DFT results

r2SCAN meta-GGA run on Al₄TeSe₂S, two-dimensional crystal finished: computed band gap = 1.98 eV
DFT-LDA run on trigonal MoSiC₂ in P3m1, no. 156, +3% [0001] uniaxial strain finished: computed band gap = 0.00 eV
r2SCAN meta-GGA run on orthorhombic AlBNSb in Pmm2, no. 25, using the AlBNAs cell parameters finished: computed band gap = 0.00 eV
HSE06 hybrid DFT run on ScSbO4 in I41/amd, on the lattice of ScPO4 finished: computed band gap = 4.32 eV
GW (G0W0 from PBEsol) run on 3C-GeC finished: computed band gap = 2.30 eV
HSE06@PBE run on GeBi2Te4, sheet finished: computed band gap = 0.85 eV
GGA-PBEsol run on monoclinic SnPdAuAg in Pm, no. 6, using the AgCuPdSn cell parameters finished: computed band gap = 0.00 eV
rSCAN run on orthorhombic AlGaPSb in I2₁2₁2₁, no. 24, under +5.4% shear between [100] and [001] finished: computed band gap = 0.63 eV
GLLB-SC run on monoclinic Ge₄SSeTe₂ in Pm, no. 6, under +1.12% shear between [100] and [010] finished: computed band gap = 0.59 eV
HSEsol run on MgZnO2 in Pm finished: computed band gap = 3.38 eV [measured: MgZnO2 (alloy, P63mc): band gap 4.5 eV (film)]
PBE0@PBE run on orthorhombic HgAsNI₂ in Amm2, no. 38 finished: computed band gap = 2.67 eV
GGA-PBE run on wurtzite InP in P63mc, +6.75% shear strain between [11-20] and [1-100] finished: computed band gap = 0.30 eV [measured: InP (P63mc): band gap 1.42 eV (nanostructure, 300 K, photoluminescence)]
HSE06@PBE run on CsSnBr3 in Pm-3m, on the lattice of CsSnI3 finished: computed band gap = 1.79 eV
PBE+D3(BJ) run on rhombohedral Ga₂SeS in R3m, no. 160 finished: computed band gap = 1.11 eV
GGA-PBEsol run on In2S3 in R-3c, +1.5% biaxial strain in the (11-20) plane finished: computed band gap = 0.37 eV [measured: unstrained In2S3 (β, I41/amd): band gap 2.1 eV (indirect)]
PBE0@PBE run on GaTe, two-dimensional crystal, in-plane strain: -1%, biaxial finished: computed band gap = 2.74 eV